Calculated properties

## NiPt3Al8 in Pm-3m
DFT-LDA results
atomic volume: 16.2 Å^3/atom

## half-Heusler ScPdSb in F-43m
GGA-PBEsol results
atomic volume: 20.8 Å^3/atom

## BeHg₃Te₄ in P-43m
r2SCAN meta-GGA results
atomic volume: 31.8 Å^3/atom

## Ba2Ru in P63mc
PET-OMat-S (machine-learned potential) results
remark: doubtful: it relaxed to a cell whose proportions differ from the given one's by over 8%
atomic volume: 40.9 Å^3/atom

## 4H-GaSe, +2% strain applied along the [11-20] axis
PBEsol+D3 results
atomic volume: 24.0 Å^3/atom
measured: unstrained GaSe (P63mc): volume 24.41 Å³/atom (diffraction)

## YNiCu in P-6m2
HISS results
atomic volume: 17.8 Å^3/atom

## Ge₃Sn₃Se₂Te₄ in C2/m
GGA-PBEsol results
atomic volume: 26.8 Å^3/atom

## PbSi₃CGe₃ in Pmm2, biaxially strained by +1.2% in the (100) plane
GGA-PBEsol results
atomic volume: 20.6 Å^3/atom

## InAuO₂ in P6₃/mmc
r2SCAN+rVV10 results
atomic volume: 14.6 Å^3/atom

## InSbSTe2 in C2/m
r2SCAN+D4 results
atomic volume: 29.8 Å^3/atom

## Cu₂Au in Cmcm
GGA-PBEsol results
atomic volume: 13.3 Å^3/atom

## TaNbFe in Imma
PET-OMat-S (machine-learned potential) results
atomic volume: 16.0 Å^3/atom

## Ni₄N in Pm-3m
LAK results
atomic volume: 10.7 Å^3/atom

## Sn₂S₃ in C2/m
rVV10 results
remark: doubtful: it relaxed to a cell whose proportions differ from the given one's by over 8%
atomic volume: 24.0 Å^3/atom
measured: Sn2S3 (Pnma): volume 23.28 Å³/atom (diffraction)

## Na2Cu2SeTe in P-6m2
PET-MAD-S 1.6 (machine-learned potential) results
atomic volume: 21.8 Å^3/atom

## LiTlHfF₆ in P312
GGA-PBEsol results
atomic volume: 17.0 Å^3/atom